DFT results

[MS-PBEl] tetragonal Pd₂Pt₂Al (space group I4/mmm), uniaxial [100] strain of +3%, laterally clamped: theoretical band gap = 0.0 eV
[QSGW] CdI2-type hafnium disulphide: theoretical band gap = 2.3 eV [observed: band gap 1.96 eV (1T octahedral layered)]